Task: estimate the PBE+D3(BJ) result for VWS₂Se₂ [P3m1].
Answer: volume 18 Å³/atom

Q: What does rSCAN give for ε-ditungsten carbide (-1.5% (0001) biaxial strain)?
A: The volume is 12 Å³/atom.

Task: estimate the PBE+D3(BJ) result for TiSn₂S₅Se [P3m1] (under uniaxial strain of +2.25% in the [0001] direction).
Answer: volume 22 Å³/atom

Q: What does SevenNet-l3i5 (machine-learned potential) give for hexagonal cesium magnesium chloride?
A: The volume is 30 Å³/atom.

Q: What does r2SCAN meta-GGA give for gamma-Ge3N4 [Fd-3m] (at 6 GPa) (remark: doubtful)?
A: The directionally averaged hole effective mass (harmonic mean) is 0.910 m_e.

Task: estimate the revPBE result for BaSrNbTiO₆ [P4mm].
Answer: computed VBM–CBM gap 0.0 eV

Q: What does HSE06@PBE give for beta-lithium gallate?
A: The computed VBM–CBM gap is 5.0 eV.
In the lab, LiGaO2 (Pna21) shows a band gap of 5.6 eV (powder, optical band gap).

Task: estimate the GGA-PBE result for ScTaN2 [P63/mmc] (+1.5% shear strain between [0001] and [1-100]).
Answer: computed VBM–CBM gap 0.0 eV

Q: What does MS2 give for HTaS3 [R3m] (at 2 GPa)?
A: The volume is 22 Å³/atom.

Task: estimate the PET-OMAD-S (machine-learned potential) result for LiBeSb [P6₃mc] (remark: without LO-TO splitting).
Answer: highest phonon wavenumber at q = 0 (without LO–TO splitting) 454 cm^-1

Task: estimate the PET-OMAD-S (machine-learned potential) result for MgPb3S2Se2 [Cm].
Answer: formation energy from the elements -0.7 eV atom⁻¹

Q: What does revTPSS give for Cs4ZnPAs [R3m]?
A: The computed VBM–CBM gap is 1.0 eV.

Task: estimate the rev-vdW-DF2 result for FeNbS4 [P-6m2] (+1.5% biaxial strain in the (0001) plane).
Answer: out-of-plane strain normal to (0001) -0.720 %

Q: What does PBE+SOC give for Nb₄VC₅ [R-3m]?
A: The computed VBM–CBM gap is 0.0 eV.

Task: estimate the DFT-LDA result for LiTaO3 [P4/mbm].
Answer: energy relative to the R3c phase 97.59 meV atom⁻¹

Q: What does r²SCAN+D3(BJ) give for TaMoS₄ [P-3m1] (remark: doubtful)?
A: The density of states within about 0.4 eV of the Fermi energy is 0.306 states/eV per atom.

Q: What does PBE+U give for Ba₂SbVO₆ [I4/mmm]?
A: The magnetic moment is 0.0 μB per atom.

Q: What does GGA-PBE give for L12 Fe₃Ga (uniaxial [001] strain of -2.4%, laterally clamped)?
A: The magnetic moment is 1.7 μB per atom.

Task: estimate the PET-MAD-S 1.6 (machine-learned potential) result for a sheet of TiSnSe4 (+1% biaxial strain in its plane).
Answer: strain energy per atom 1.872 meV atom⁻¹ and mean normal membrane stress (tension positive) 0.740 N/m

Q: What does PET-MAD-S 1.6 (machine-learned potential) give for Hf₄SSe₆Te [P3m1] (remark: doubtful: it includes the strain energy of another functional's geometry)?
A: The formation energy from the elements is -1.5 eV atom⁻¹.

Q: What does GGA-PBEsol give for Y3GaN4 [Cmmm]?
A: The volume is 13 Å³/atom.

Q: What does GGA-PBEsol give for WMoAgAl₅ [P4/mmm] (+1.2% (100) biaxial strain)?
A: The density of states within about 0.2 eV of the Fermi energy is 0.199 states/eV per atom.

Q: What does GGA-PBEsol give for CuGa₅Te₈ [P-42m]?
A: The formation energy from the elements is -0.3 eV atom⁻¹.

Task: estimate the GGA-PBEsol result for a sheet of CaHCl.
Answer: ionisation energy 6.4 eV

Q: What does rSCAN give for Na2PdC2 [P-3m1] (at 5 GPa)?
A: The volume is 16 Å³/atom.

Task: estimate the PBEsol+U result for rock-salt gadolinium nitride.
Answer: density of states within about 0.2 eV of the Fermi energy 0.045 states/eV per atom, spin polarization ratio near the Fermi energy 89.81 % and maximum spin magnetic moment on a single atom 7.029 μB
In experiments on GdN (Fm-3m), the ordered moment is 7 μB (film, 79.4 nm, for Gd, SQUID saturation magnetisation).

Task: estimate the BLYP result for ScLaBiFeO₆ [R3].
Answer: magnetic moment 0.5 μB per atom

Task: estimate the PET-OMAD-S (machine-learned potential) result for Ge₂Si₄C [Cm].
Answer: incompressibility 98 GPa

Q: What does SevenNet-0 (machine-learned potential) give for IrPtO4 [Cmmm]?
A: The volume is 11 Å³/atom.

Q: What does GGA-PBE give for Fe₅Co₂PdNi₂ [P4/mmm] (under uniaxial strain of -1.5% in the [001] direction)?
A: The avg. transverse strain εT is 0.588 %.

Task: estimate the DFT-LDA result for Ge2SSe [Pm].
Answer: volume 20 Å³/atom

Q: What does DFT-LDA give for Cd₃ZnTe₄ [Cm]?
A: The Te-site bond length averaged over the 4 nearest neighbours is 2.739 angstrom.